alpha-cristobalite silica (space group P41212, No. 92); non-SCC DFTB (tight binding); atomic volume 14 Å^3/atom; vs observed: volume = 14.27 Å³/atom (296 K, diffraction)
LiAuCu (space group Imma, No. 74); PET-MAD-S 1.6 (machine-learned potential); atomic volume 16 Å^3/atom